Simulation summary

G0W0@r2SCAN predicts that GeHfTe4 (space group Cmc21) has a calculated G0W0 band gap of 0.76 eV. As measured, it has a band gap of 0.6 eV (UV-vis-NIR absorption).

G0W0@r2SCAN gives O9Te4 (space group R-3) a calculated G0W0 band gap of 4.21 eV.